Computed values

Within GGA-PBEsol, Ruddlesden-Popper Ba2ZrO4 (space group I4/mmm) is found to have a density of 6.078 g/cm3, an avg. NN distance rNN of 2.252 angstrom, a cell parameter a of 4.181 angstrom, a unit cell dimension c of 13.44 angstrom and a mean Zr-site bond distance (CN = 6) of 2.098 angstrom. In the lab, Ba2ZrO4 (I4/mmm) shows a = 4.205, c = 13.587 Å (diffraction).

rhombohedral ordered Ga4P2.5Sb0.5Bi (space group R3m) was studied in GGA-PBEsol, where its density equals 5.473 g/cm3, its avg. NN distance rNN equals 2.416 angstrom, its cell parameter a equals 4.044 angstrom, its unit cell dimension c equals 80.51 angstrom and its mean Bi-site bond distance (CN = 4) equals 2.657 angstrom.

tetragonal KZnBi (space group P4/nmm) was studied in GGA-PBEsol, where its density equals 5.794 g/cm3, its avg. NN distance rNN equals 3.069 angstrom, its cell parameter a equals 4.720 angstrom, its unit cell dimension c equals 8.065 angstrom and its mean Zn-site bond distance (CN = 4) equals 2.853 angstrom.

Within rev-vdW-DF2, hexagonal ordered Mo0.5W0.5Se2 (space group P-6m2) is found to have a density of 8.010 g/cm3, an avg. NN distance rNN of 2.543 angstrom, a cell parameter a of 3.303 angstrom, a unit cell dimension c of 13.07 angstrom and a mean Se-site bond distance (CN = 3) of 2.543 angstrom.

orthorhombic HgZn2Se3 (space group Immm) was studied in GGA-PBEsol, where its density equals 7.867 g/cm3, its avg. NN distance rNN equals 2.626 angstrom, its cell parameter a equals 3.817 angstrom, its lattice parameter b equals 5.405 angstrom, its unit cell dimension c equals 11.63 angstrom and its mean Hg-site bond distance (CN = 6) equals 2.804 angstrom.

cubic BZO (space group Pm-3m) was studied in GGA-PBE, where its density equals 6.092 g/cm3, its avg. NN distance rNN equals 2.287 angstrom, its cell parameter a equals 4.224 angstrom and its mean Ba-site bond distance (CN = 5) equals 2.987 angstrom. In the lab, it shows a density of 6.26 g/cm³ (cubic, theoretical density) and a = 4.193 Å (cubic perovskite).

monoclinic ordered Sc0.6Ga0.2Al0.2N (space group Cm) was studied in GGA-PBEsol, where its density equals 4.846 g/cm3, its avg. NN distance rNN equals 2.125 angstrom, its cell parameter a equals 10.12 angstrom, its lattice parameter b equals 3.076 angstrom, its unit cell dimension c equals 7.551 angstrom and its ∠(a, c) of the conventional cell equals 118.4 deg.

cubic Hf4Ni7Ge6 (space group Im-3m) (+3% biaxial strain in the (001) plane) was studied in r²SCAN, where its density equals 10.46 g/cm3, its avg. NN distance rNN equals 2.515 angstrom, its minimum distance from Ni to its nearest neighbors equals 2.415 angstrom, its largest Ni–ligand distance in the first coordination shell equals 2.547 angstrom and its strain component in the direction normal to (001) equals -3.032 %.

3R-copper indium oxide was studied in GGA-PBEsol, where its density equals 6.380 g/cm3, its avg. NN distance rNN equals 1.915 angstrom, its cell parameter a equals 3.310 angstrom and its unit cell dimension c equals 17.31 angstrom. Experiment gives it a = 3.29, c = 17.39 Å (3-layer polytype, powder).

rhombohedral HfTiCN (space group R3m) was studied in GGA-PBEsol, where its density equals 9.756 g/cm3, its avg. NN distance rNN equals 2.186 angstrom, its cell parameter a equals 3.124 angstrom, its unit cell dimension c equals 15.25 angstrom and its mean Ti-site bond distance (CN = 6) equals 2.175 angstrom.

cubic TaTi3 (space group Fm-3m) was studied in GGA-PBE, where its density equals 7.750 g/cm3, its avg. NN distance rNN equals 2.827 angstrom, its cell parameter a equals 6.528 angstrom and its mean Ti-site bond distance (CN = 8) equals 2.827 angstrom.

orthorhombic MnFeF4 (space group Cmmm) was studied in GGA-PBEsol, where its density equals 4.185 g/cm3, its avg. NN distance rNN equals 2.033 angstrom, its cell parameter a equals 6.739 angstrom, its lattice parameter b equals 6.772 angstrom, its unit cell dimension c equals 3.248 angstrom and its mean Fe-site bond distance (CN = 6) equals 2.068 angstrom.

Within GGA-PBEsol, rhombohedral InB3N2As2 (space group R3m) is found to have a density of 5.495 g/cm3, an avg. NN distance rNN of 1.768 angstrom, a cell parameter a of 3.263 angstrom, a unit cell dimension c of 31.97 angstrom and a mean In-site bond distance (CN = 3) of 2.104 angstrom.

rhombohedral ordered In0.5Al0.5As0.5Sb0.5 (space group R3m) was studied in GGA-PBEsol, where its density equals 4.924 g/cm3, its avg. NN distance rNN equals 2.611 angstrom, its cell parameter a equals 4.306 angstrom, its unit cell dimension c equals 21.33 angstrom and its mean In-site bond distance (CN = 4) equals 2.712 angstrom.

Within GGA-PBE, tetragonal ZrFeAuIn (space group P4mm) is found to have a density of 10.38 g/cm3, an avg. NN distance rNN of 2.818 angstrom, a cell parameter a of 3.365 angstrom, a unit cell dimension c of 6.481 angstrom and a mean Fe-site bond distance (CN = 9) of 2.834 angstrom.

rhombohedral AgNSe3 (space group R3c) was studied in GGA-PBE, where its density equals 5.452 g/cm3, its avg. NN distance rNN equals 2.050 angstrom, its cell parameter a equals 6.002 angstrom, its unit cell dimension c equals 21.02 angstrom and its mean first-shell distance at the Se site equals 1.883 angstrom.